Simulation summary

We ran HSE06 on ordered PbSe0.5Te0.5 (P4/mmm) and found that its V/N is 32.1 Å^3/atom. When unstrained TeO2 (P212121) is measured, the volume is 15.23 Å³/atom (diffraction). We ran PBEsol on γ-TeO2 (uniaxially strained by +2% along [001]) and found that its V/N is 15.1 Å^3/atom.